Simulation summary

| formula | symmetry | case | theory | remark | result | experiment |
|---|---|---|---|---|---|---|
| carbon dioxide | #15 | pressure: 3 GPa | r2SCAN+D3(BJ) | - | calculated minimum direct band gap 7.531 eV | - |
| ScGeSbSe₄ | #160 | +1.6% (0001) biaxial strain | optB86b-vdW | - | calculated minimum direct band gap 0.200 eV | - |
| lutetium sulfide | #62 | under uniaxial strain of -1% in the [001] direction | HSE06 | - | calculated minimum direct band gap 1.508 eV | - |
| CI₂OS | #14 | - | HSE06+D3(BJ) | - | calculated minimum direct band gap 3.029 eV; hole conductivity effective mass (directional harmonic mean) 1.550 m₀; Hill-averaged shear modulus GH 5.29 GPa; E_Hill 13.30 GPa; ν_VRH 0.258 | - |
| HfZrPdS6 | P1 | +2% biaxial strain in the (010) plane | rev-vdW-DF2 | doubtful: it relaxed to a cell whose proportions differ from the given one's by over 8% | calculated minimum direct band gap 0.825 eV | - |
| Pb₃Cl₄Br₂ | #164 | - | HSEsol | - | calculated minimum direct band gap 4.000 eV | - |
| HfTiZr2S8 | C2 | - | rev-vdW-DF2 | - | calculated minimum direct band gap 0.651 eV | - |
| scheelite-type ScVO4 | I41/a | - | LDA | - | calculated minimum direct band gap 2.455 eV | ScVO4 (I41/amd): optical gap 3.49 eV (77 K, lowest band of the luminescence excitation spectrum) |
| HfZrTi₂S₄Se₄ | #12 | pressure: 1 GPa | HSE06+D3(BJ) | - | calculated minimum direct band gap 0.217 eV | - |
| hafnia | #205 | - | PBEsol | - | calculated minimum direct band gap 4.428 eV | HfO2 (monoclinic, P21/c): smallest direct gap 5.61 eV (powder, 300 K, diffuse reflectance) |
| C₂N₂Te₃ | #62 | - | PBE0 | - | calculated minimum direct band gap 3.005 eV | - |
| KGaC₂O₆ | #148 | - | WC | - | calculated minimum direct band gap 4.550 eV | - |
| C14H24Ge2 | C2/m | - | TASK | - | calculated minimum direct band gap 5.558 eV | - |
| Mg₂CdO₃ | #10 | - | WC | - | calculated minimum direct band gap 1.552 eV | - |
| LaLuAl₂O₆ | #164 | pressure: 15 GPa | HSE06 | - | calculated minimum direct band gap 5.873 eV | - |
| CsCdBiBr6 | P312 | - | DD-RSH-CAM | - | calculated minimum direct band gap 5.693 eV | - |
| NaMg₂AlSeS₃ | #8 | - | CAM-B3LYP | - | calculated minimum direct band gap 7.022 eV | - |
| Pb₄Sn₄Se₂Te₃S₃ | #6 | - | HSE06 | - | calculated minimum direct band gap 0.406 eV | - |
| C₁₀H₁₀Cl₂HgN₆O₂ | #2 | pressure: 1 GPa | rVV10 | - | calculated minimum direct band gap 2.099 eV | - |
| SnInBiTe₄ | - | two-dimensional crystal | r2SCAN | - | calculated minimum direct band gap 0.818 eV | - |
| Mg2Hg3Se5 | I-4m2 | on the lattice of Mg2Hg3S5 | revM06 | - | calculated minimum direct band gap 2.979 eV; median energy of optical transitions 7.918 eV | - |
| Ga4AlAs3Sb2 | Imm2 | - | r2SCAN0 | - | calculated minimum direct band gap 1.759 eV | - |
| boron trioxide-I | - | relaxed from P31 | PBEsol | - | calculated minimum direct band gap 6.587 eV | - |
| Ti₂RuNiSb₂ | #122 | - | HSE06 | - | calculated minimum direct band gap 0.998 eV | - |